DFT results

## monoclinic CoNiGeSi (space group P21, monoclinic)
GGA-PBEsol results
unit-cell edge length a: 4.513 Å
cell length b: 4.498 Å
cell length c: 4.525 Å
mass density: 7.894 g/cm^3
mean nearest-neighbour distance: 2.347 Å
lattice angle β of the conventional cell: 90.44 degrees

## monoclinic ordered PbGeSe1.5Te1.5 (space group Cm, monoclinic), under biaxial strain of -3% in the (001) plane
rVV10 results
unit-cell edge length a: 19.04 Å
cell length b: 4.081 Å
cell length c: 7.659 Å
mass density: 6.716 g/cm^3
mean nearest-neighbour distance: 2.820 Å
shortest center-to-vertex distance in the Te coordination polyhedron: 2.805 Å

## NdFeNi4 (space group P-6m2)
GGA-PBEsol results
unit-cell edge length a: 4.886 Å
cell length c: 3.896 Å
mass density: 8.966 g/cm^3
mean nearest-neighbour distance: 2.474 Å
shortest center-to-vertex distance in the Fe coordination polyhedron: 2.406 Å
maximum first-shell bond length around iron: 2.406 Å

## cubic CsHgCl3 (space group Pm-3m)
GGA-PBE results
unit-cell edge length a: 5.401 Å
mass density: 4.636 g/cm^3
mean nearest-neighbour distance: 2.924 Å
measured: a = 5.45 Å (E2_1 (perovskite type))

## Cd6ZnS7 (space group I-4m2), -3% biaxial strain in the (110) plane
LDA results
unit-cell edge length a: 4.052 Å
cell length c: 38.96 Å
mass density: 5.019 g/cm^3
mean nearest-neighbour distance: 2.448 Å
shortest center-to-vertex distance in the Cd coordination polyhedron: 2.480 Å
maximum first-shell bond length around cadmium: 2.483 Å

## InTe (space group R3m), +2.4% biaxial strain in the (0001) plane
PBE+D3(BJ) results
unit-cell edge length a: 4.412 Å
cell length c: 25.45 Å
mass density: 5.630 g/cm^3
mean nearest-neighbour distance: 2.831 Å
shortest center-to-vertex distance in the Te coordination polyhedron: 2.874 Å
maximum first-shell bond length around tellurium: 2.878 Å
measured: unstrained InTe (tetragonal, I4/mcm): density 6.29 g/cm³

## trigonal ordered Sn0.25Ge0.25Si0.5O2 (space group P3m1, trigonal)
GGA-PBEsol results
unit-cell edge length a: 5.484 Å
cell length c: 9.394 Å
mass density: 2.549 g/cm^3
mean nearest-neighbour distance: 1.669 Å

## orthorhombic hafnium(IV) silicate (space group Cmmm, orthorhombic), under biaxial strain of -2% in the (001) plane
GGA-PBE results
unit-cell edge length a: 6.244 Å
cell length b: 6.432 Å
cell length c: 3.012 Å
mass density: 7.428 g/cm^3
mean nearest-neighbour distance: 1.845 Å
shortest center-to-vertex distance in the Hf coordination polyhedron: 2.041 Å
measured: unstrained HfSiO4 (hafnon, zircon type, I41/amd): density 7 g/cm³

## trigonal Sc2YN3 (space group P-3m1, trigonal), under biaxial strain of -0.5% in the (0001) plane
GGA-PBEsol results
unit-cell edge length a: 3.240 Å
cell length c: 7.994 Å
mass density: 5.047 g/cm^3
mean nearest-neighbour distance: 2.281 Å
shortest center-to-vertex distance in the Y coordination polyhedron: 2.361 Å
maximum first-shell bond length around yttrium: 2.361 Å

## orthorhombic MnFe7B4 (space group Amm2, orthorhombic), under 2.5 GPa pressure
GGA-PBE results
unit-cell edge length a: 4.195 Å
cell length b: 7.138 Å
cell length c: 7.105 Å
mass density: 7.636 g/cm^3
mean nearest-neighbour distance: 2.123 Å
average nearest-neighbor distance at the 15-coordinate Mn site: 2.473 Å

## L10 PtPd, under biaxial strain of -0.75% in the (001) plane
GGA-PBE results
unit-cell edge length a: 2.772 Å
cell length c: 3.986 Å
mass density: 16.34 g/cm^3
mean nearest-neighbour distance: 2.772 Å
shortest center-to-vertex distance in the Pt coordination polyhedron: 2.772 Å
maximum first-shell bond length around platinum: 2.795 Å

## rhombohedral tetraaluminium tricarbide (space group R-3m, rhombohedral), under biaxial strain of +4.5% in the (11-20) plane
GGA-PBEsol results
unit-cell edge length a: 3.436 Å
cell length c: 26.11 Å
mass density: 2.778 g/cm^3
mean nearest-neighbour distance: 2.007 Å
shortest center-to-vertex distance in the C coordination polyhedron: 1.978 Å
maximum first-shell bond length around carbon: 2.312 Å
measured: unstrained Al4C3 (D71, R-3m): a = 3.339, c = 24.996 Å; unstrained Al4C3 (hexagonal, R-3m): density 2.95 g/cm³ (298 K)

## hexagonal LaCrGe3 (space group P63/mmc, hexagonal), under biaxial strain of -3% in the (0001) plane
GGA-PBEsol results
unit-cell edge length a: 5.942 Å
cell length c: 5.746 Å
mass density: 7.726 g/cm^3
mean nearest-neighbour distance: 2.546 Å
shortest center-to-vertex distance in the Cr coordination polyhedron: 2.437 Å
maximum first-shell bond length around chromium: 2.437 Å
measured: unstrained LaCrGe3 (P63/mmc): a = 6.176, c = 5.745 Å (295 K, neutron powder diffraction)

## tetragonal ordered Ba0.5Ca0.5NbO3 (space group P4/mmm, tetragonal), under biaxial strain of -1.5% in the (110) plane
GGA-PBEsol results
unit-cell edge length a: 4.031 Å
cell length c: 7.934 Å
mass density: 5.916 g/cm^3
mean nearest-neighbour distance: 2.149 Å
shortest center-to-vertex distance in the Ca coordination polyhedron: 2.767 Å
maximum first-shell bond length around calcium: 2.892 Å

## karrooite (magnesium dititanate) (space group Cmcm, orthorhombic)
GGA-PBE results
unit-cell edge length a: 3.755 Å
cell length b: 9.814 Å
cell length c: 10.12 Å
mass density: 3.565 g/cm^3
mean nearest-neighbour distance: 1.900 Å
shortest Ti nearest-neighbor distance: 1.814 Å
measured: a = 3.745, b = 9.728, c = 9.99 Å (diffraction, on the paper's own axes), density 3.66 g/cm³ (theoretical full density)

## Sn4S7Se (space group P3m1), +4.5% uniaxial strain along [0001]
PBE+D3(BJ) results
unit-cell edge length a: 3.678 Å
cell length c: 24.42 Å
mass density: 4.518 g/cm^3
mean nearest-neighbour distance: 2.597 Å
shortest center-to-vertex distance in the Se coordination polyhedron: 2.687 Å
maximum first-shell bond length around selenium: 2.687 Å